Simulation summary

tantalum gallium carbide Ta₃GaC₂ (P6₃/mmc) by r2SCAN -> crystal density 13.45 g/cm3, E_hull (compound itself excluded from the hull) -7 meV per atom, cohesive energy Ec 7.59 eV per atom, N(EF) 0.08 per eV per atom
TcTa₁₅LaBa₇O₄₈ (P3) by PBE0 (remark: the magnetic order is undecided) -> net spin moment 0.04 μB per atom
Ga₂Ge₂O₇ (C2/c) by r2SCAN -> crystal density 4.98 g/cm3, E_hull (compound itself excluded from the hull) 36 meV per atom, cohesive energy Ec 4.93 eV per atom
YBO₃ (R3̄c) by PBEsol ΔSCF, scaled to measurement -> estimated lowest 4f→5d absorption energy of Ce³⁺ 3.73 eV
Gd₃K₃O₅NH (C2/m) by HSE06 -> calculated energy band gap 4.11 eV
Cu₉Pb₂Sn₈ intermetallic (P3̄m1), (0001) surface plane, slab: large by r2SCAN -> energy of hydrogen adsorption with the regularized-restored SCAN (r²SCAN) functional 0.21 eV
Zn₆As₃Br₂Cl (Pbam) by r²SCAN+rVV10 -> volume per atom 23.4 Å³ per atom
rhodium titanium vanadium sulfide RhTi₃V₄S₁₄ (P3), (0001) surface plane by r2SCAN -> molecular H₂ adsorption energy (DFT, r2SCAN) -0.37 eV
Ni2Te (R3m) by r2SCAN -> formation energy -0.05 eV per atom
aluminum molybdenum nitride Al₅Mo₇N₁₄ (Cmcm) by PBEsol -> crystal density 6.75 g/cm3, E_hull (compound itself excluded from the hull) 7 meV per atom, N(EF) 0.14 per eV per atom
cobalt platinum silicide Co₃Pt₄Si (Cmmm) by r2SCAN (remark: the magnetic order is undecided) -> maximum magnetic moment on an individual atom 2.10 μ_B, magnetic polarization J 0.66 T, modulus of the electron spin polarization P(EF) 45 %, FM stabilisation energy against the most favourable competing order 3 meV per magnetic atom
Zr₃AlSi₂Se₂S (Pmmn) by r2SCAN -> volume per atom 18.5 Å³ per atom